Co2HfSi2 [I4/mmm], +0.8% strain applied along the [001] axis | DFT (PBEsol) | cell volume per atom: 13 Å3/atom
Gd2Zn2P3 [C2/m] | PBE+U | cell volume per atom: 20 Å3/atom
SbMnO3 [P63/mmc] | DFT (PBEsol) | electronic density of states near the Fermi level (within about 0.2 eV): 0.147 states/eV per atom | spin polarization near E_F: 73.03 % | largest on-site spin moment: 3.599 μ_B
HfTe2 [P-3m1] | r2SCAN+rVV10 | cell volume per atom: 31 Å3/atom
BaYSiH [P-6m2] | DFT (PBEsol) | volumetric mass density: 4.376 g/cc | mean distance to the closest neighbouring atom: 2.588 Å | lattice parameter along the a axis: 4.857 Å | length of lattice vector c: 4.742 Å | mean first-shell distance at the Y site: 2.371 Å
NaCsNbSe2 [P3m1] | PET-OMat-S (machine-learned potential) | heat of formation: -0.6 eV per atom
MgGeO3 [R-3], using the MgSiO3 cell parameters | HSE03 | calculated bandgap energy: 7.0 eV; vs lab value: unstrained MgGeO3 (Pbca): optical gap = 5.68 eV (polycrystal, 295 K, diffuse reflectance)
Au5Sb [R32], +0.8% biaxial strain in the (0001) plane | LAK (remark: doubtful) | electronic density of states near the Fermi level (within about 0.2 eV): 0.241 states/eV per atom
Fe3CoMnNi [P4mm], under +2.4% shear between [001] and [110] | PET-OMat-S (machine-learned potential) | ΔE vs. the undeformed cell: 5.742 meV/atom | shear stress σ_s: 3.639 GPa
TaVN2 [P-6m2], P-6m2 ordering, 100% unlike pairs | DFT (r2SCAN) | electronic density of states near the Fermi level (within about 0.4 eV): 0.566 states/eV per atom | total-energy difference E − E(ordered P3m1): -8.177 meV/atom
Pb7SeTe6 [C2/m], -0.8% biaxial strain parallel to (001) | DFT (PBEsol) | calculated bandgap energy: 0.4 eV
PbSnSTe [P4/mmm], pressure: 1.5 GPa | DFT (PBE) | lattice parameter along the a axis: 4.391 Å | length of lattice vector c: 6.163 Å | volumetric mass density: 6.785 g/cc | mean distance to the closest neighbouring atom: 3.081 Å | mean Pb-site bond distance (CN = 6): 3.097 Å
MoFeB8 [C2/m], -2.25% strain applied along the [010] axis | DFT (PBE) | electronic density of states near the Fermi level (within about 0.2 eV): 0.127 states/eV per atom | ΔE vs. the undeformed cell: 5.988 meV/atom | uniaxial stress (tension positive): -10.53 GPa
ordered InP0.5Sb0.5 [P-4m2], P-4m2 ordering, 33% unlike pairs | LAK (remark: doubtful: it includes the strain energy of another functional's geometry) | total-energy difference E − E(ordered Pmm2): -4.896 meV/atom
ordered Hf1.5Zr1.5N2 [Cm] | PET-OMat-S (machine-learned potential) | wavenumber of the lowest-lying optical phonon at the Brillouin zone centre (negative if imaginary): 97.10 1/cm
Li2TaNbO6 [R-3] | DFT (PBEsol) | orientationally averaged effective hole mass (harmonic average): 1.800 m_e